| Compound | Space group | System | Theory | Remark | Result | experiment |
|---|---|---|---|---|---|---|
| SbNiO3 | R3 | - | HSEsol | - | theoretical direct gap Eg,dir 2.847 eV; largest single-site spin moment (m_max) 1.699 μ_B | - |
| ordered Ta0.5Nb0.5N | Pmm2 | - | DFT (LDA) | - | near-Fermi-level density of states (DOS, window half-width ≈ 0.2 eV) 0.073 states/eV per atom | - |
| SnS | Fm-3m | on the lattice of PbS | DFT (LDA) | - | isotropic shear modulus μ (Hill approximation) 31.72 GPa; Hill-averaged Young's modulus 77.81 GPa; second-order elastic constant C11 118.4 GPa; second-order elastic constant C12 11.98 GPa; second-order elastic constant C44 22.14 GPa; Hill-averaged Poisson ratio 0.227 | unstrained SnS (Pnma): shear modulus = 23.11 GPa (polycrystal, 97% dense, ultrasonic speeds), Young's modulus = 39.6 GPa (ultrasonic pulse echo), Poisson's ratio = 0.251 (polycrystal, 97% dense, ultrasonic longitudinal and transverse speeds) |
| W2C | Pnnm | - | DFT (PBEsol) | - | cell volume per atom 12 Å³ per atom | - |
| Ga4Al2As5Sb | Pm | - | DFT (PBEsol) | - | isotropic shear modulus μ (Hill approximation) 38.49 GPa; Hill-averaged Young's modulus 96.41 GPa | - |
| PbSnSTe | R3m | at 0.5 GPa | PET-OMAD-S (machine-learned potential) | - | cell volume per atom 28 Å³ per atom | - |
| In8Te3Se3S2 | P3m1 | +3.6% shear strain between [11-20] and [0001] | HSE06@PBE | doubtful: the k-points may have missed a band edge, or a crossing of bands | theoretical band gap Eg 0.5 eV | - |
| rock-salt InN | - | - | PET-OMat-S (machine-learned potential) | - | isotropic shear modulus μ (Hill approximation) 90.39 GPa; Hill-averaged Young's modulus 225.9 GPa; second-order elastic constant C11 232.4 GPa; second-order elastic constant C12 109.2 GPa; second-order elastic constant C44 116.9 GPa; Hill-averaged Poisson ratio 0.249 | - |
| AlB3N4 | Imm2 | - | PBE+D3(BJ) | - | cell length a 2.640 Å; b-axis lattice constant 12.67 Å; cell length c 4.707 Å; D_calc 2.434 g/cm³; nearest-neighbor distance averaged over all atoms 1.500 Å | - |
| Bi-IV | Cmce | - | DFT (LDA) | - | near-Fermi-level density of states (DOS, window half-width ≈ 0.2 eV) 0.517 states/eV per atom | - |
| ordered MoS1.5Se0.5 | - | two-dimensional structure | DFT (PBE) | doubtful | EA 4.4 eV | - |
| BiTeCl | - | two-dimensional structure | DFT (PBEsol) | doubtful | EA 4.1 eV | - |
| elpasolite Cs2AgInCl6 | - | - | DFT (PBE) | - | theoretical direct gap Eg,dir 0.903 eV | - |
| Hg2BiBr | R-3m | at 6 GPa | LDA (VWN)+SOC | - | theoretical band gap Eg 0.0 eV | - |
| BaCl2 | P-3m1 | - | PET-OMat-S+D3(BJ) (machine-learned potential) | - | bulk modulus B0 16 GPa | BaCl2 (Pnma): bulk modulus = 47.2 GPa |
| RhCo | P3m1 | - | DFT (PBE) | not the ground state | cell length a 2.640 Å; cell length c 8.408 Å; D_calc 10.59 g/cm³; nearest-neighbor distance averaged over all atoms 2.525 Å | - |